Formula & Space group & System & Theory & Remark & Result & lab value \\
\hline
InB2N3 & Cmc21 & -0.75% biaxial strain in the (100) plane & DFT (PBEsol) & - & maximum distance from In to its first-shell neighbors 2.305 Å; out-of-plane strain normal to (100) 0.303 % & - \\
Hf$_{3}$Zr$_{2}$C$_{4}$N & Cm, No. 8 & biaxial ε$_{∥}$ = -1%, (100) plane & DFT (PBEsol) & - & N(E) within ~0.2 eV of E$_{F}$ 0.165 states/eV per atom; energy relative to the unstrained structure 4.522 meV per atom; half-trace of the in-plane stress tensor (compression negative) -5.895 GPa & - \\
ordered Hf$_{1.5}$Zr$_{1.5}$GeO$_{8}$ & C2, No. 5 & - & DFT (PBE) & - & average distance from the Ge site to its 4 nearest neighbors 1.807 Å & - \\
HfZrSi4N8 & Pm & - & GFN1-xTB (tight binding) & doubtful & hole effective mass (harmonic mean over directions) 3.422 m_e & - \\
half-Heusler LiInGe & F-43m & - & DFT (r2SCAN) & - & average volume per atom 21.1 Å³/atom & - \\
molybdenum chromium nitride MoCrN & P4/nmm, No. 129 & - & rSCAN & - & N(E) within ~0.2 eV of E$_{F}$ 0.489 states/eV per atom & - \\
wurtzite InP & P63mc & - & DFT (PBE) & - & calculated band-gap energy 0.53 eV & InP (P63mc): band gap = 1.42 eV (nanostructure, 300 K, photoluminescence) \\
ordered W$_{0.25}$Mo$_{0.75}$S$_{2}$ & Pmm2, No. 25 & - & rev-vdW-DF2 & - & ΔE$_{f}$ -1.02 eV atom⁻¹ & - \\
manganese vanadium phosphide MnVP$_{2}$ & P-3m1, No. 164 & - & PW91 & doubtful: it includes the strain energy of another functional's geometry & ΔE$_{f}$ -0.67 eV atom⁻¹ & - \\
In$_{2}$NSb & P-4m2, No. 115 & - & DFT (PBEsol) & - & calculated band-gap energy 0.00 eV & - \\
ordered Si$_{0.5}$Ge$_{0.5}$ & I-4m2, No. 119 & - & GFN1-xTB (tight binding) & without LO-TO splitting & highest Γ-point phonon frequency 167 1/cm & Si0.5Ge0.5 (diamond-type random alloy, Fd-3m): highest zone-centre phonon = 490 cm⁻¹ (film, 300 K, Raman scattering) \\
rubidium titanium fluoride Rb$_{2}$TiF$_{6}$ & P-3m1, No. 164 & fixed Rb$_{2}$HfF$_{6}$ cell & DFT (PBE) & - & lowest q = 0 optical phonon frequency ν$_{opt}$ (minus sign if imaginary) 42.12 1/cm; average ε$_{∞}$ 2.191; static refractive index n(0) averaged over directions 1.480; birefringence n$_{∥}$ − n$_{⊥}$ relative to the optic axis -0.020 & - \\
strontium hafnium zirconium oxide Sr$_{3}$Hf$_{2}$ZrO$_{9}$ & P4/mmm, No. 123 & - & MACE-MPA-0 (machine-learned potential) & - & average volume per atom 14.4 Å³/atom & - \\
HgCd$_{5}$Se$_{5}$Te & Cm, No. 8 & - & PET-MAD-S 1.6 (machine-learned potential) & - & lowest q = 0 optical phonon frequency ν$_{opt}$ (minus sign if imaginary) 22.87 1/cm & - \\
TiNb5N6 & Cmmm & - & SCAN & - & N(E) within ~0.4 eV of E$_{F}$ 0.467 states/eV per atom & - \\
B6P & R-3m & +1% uniaxial strain along [0001] & PET-OMAD-S+D3(BJ) (machine-learned potential) & - & average volume per atom 8.6 Å³/atom & - \\
CsKH$_{6}$HfO$_{6}$ & R3, No. 146 & - & SevenNet-0 (machine-learned potential) & without LO-TO splitting & highest Γ-point phonon frequency 3413 1/cm & - \\
MnAu intermetallic & Pm-3m, No. 221 & -0.5% [001] uniaxial strain & DFT (r2SCAN) & - & N(E) within ~0.4 eV of E$_{F}$ 0.375 states/eV per atom; largest local magnetic moment (spin contribution) 4.158 Bohr magnetons & unstrained MnAu (body-centred tetragonal, c/a < 1, P4/mmm): ordered moment = 4.2 μB (for Mn) \\
ordered ZnIn$_{0.5}$Ga$_{0.5}$AlO$_{4}$ & Pm, No. 6 & - & DFT (PBE) & - & average distance from the Zn site to its 4 nearest neighbors 1.990 Å & - \\
ordered Hf$_{0.75}$Zr$_{0.25}$S$_{1.25}$Se$_{0.75}$ & Pm, No. 6 & +1.5% [100] uniaxial strain & PBE+D3(BJ) & - & a-axis length 6.411 Å; cell parameter along the b axis 3.642 Å; c lattice constant 11.73 Å; D$_{calc}$ 6.208 g/cm^3; ⟨d$_{NN}$⟩ 2.572 Å; d$_{min}$(Zr–first shell) 2.550 Å & - \\
Li2HfTeO6 & R3 & - & MACE-MPA-0+D3(BJ) (machine-learned potential) & - & ΔE$_{f}$ -2.40 eV atom⁻¹ & - \\
Cs2MoHgF6 & Fm-3m & - & DFT (PBE) & - & largest local magnetic moment (spin contribution) 1.083 Bohr magnetons & - \\
ordered Sn$_{0.5}$Si$_{0.5}$O$_{2}$ & F-43m, No. 216 & at p = 5 GPa & DFT (PBE) & doubtful & hole effective mass (harmonic mean over directions) 2.571 m_e & - \\
ordered Ge$_{0.125}$Si$_{0.875}$ & R3, No. 146 & -1.5% (0001) biaxial strain, out-of-plane dimension fixed & GFN1-xTB (tight binding) & - & N(E) within ~0.2 eV of E$_{F}$ 0.141 states/eV per atom; energy relative to the unstrained structure 5.292 meV per atom; half-trace of the in-plane stress tensor (compression negative) -2.762 GPa & - \\
YSc4N5 & Immm & - & r²SCAN+rVV10 & - & calculated band-gap energy 0.36 eV & - \\
BiNbC2 & P63mc & - & DFT-LDA & - & effective mass of electrons 0.45 m_e & - \\
ZnSiN2 & P3m1 & at 5 GPa & PET-OMat-S (machine-learned potential) & - & enthalpy relative to the R3m phase 7.08 meV per atom & - \\
Nb$_{6}$WC$_{2}$P$_{5}$ & P3m1, No. 156 & - & PET-OMAD-S (machine-learned potential) & - & G$_{VRH}$ 120.7 GPa; Hill-averaged Young's modulus 304.1 GPa; single-crystal elastic constant C11 315.3 GPa; single-crystal elastic constant C12 122.3 GPa; single-crystal elastic constant C13 152.0 GPa; single-crystal elastic constant C33 446.9 GPa & - \\
tetragonal WSi$_{2}$ & - & -1.5% (100) biaxial strain, out-of-plane dimension fixed & DFT (PBEsol) & - & lowest q = 0 optical phonon frequency ν$_{opt}$ (minus sign if imaginary) 277.1 1/cm & - \\
vanadium selenide V$_{2}$Se$_{5}$ & P2/m, No. 10 & at p = 3 GPa & DFT-LDA & - & magnetization M 0.10 μ_B/atom & - \\
bronze-phase TiO$_{2}$ & - & uniaxial [010] strain of -3%, laterally clamped & PET-OMat-S (machine-learned potential) & - & energy relative to the unstrained structure 11.47 meV per atom; axial stress under uniaxial loading (tensile positive) -10.27 GPa & - \\
TiTaSiGe & Pmm2, No. 25 & uniaxial [010] strain of +2%, laterally clamped & DFT (PBEsol) & - & N(E) within ~0.2 eV of E$_{F}$ 0.513 states/eV per atom; energy relative to the unstrained structure 4.524 meV per atom; axial stress under uniaxial loading (tensile positive) 4.848 GPa & - \\